DFT results

Compound & Symmetry & lab value & Functional & Lattice constant a [Å] & Lattice constant c [Å] \\
\hline
AgBiP$_{2}$Se$_{6}$ & R$\bar{3}$ & a = 6.652, c = 39.615 Å (293 K, diffraction) & r2SCAN meta-GGA & 6.708 & 41.757 \\
Na2Ta4O11 & R-3c & a = 6.208, c = 36.659 Å (hexagonal) & DFT (PBEsol) & 6.198 & 36.741 \\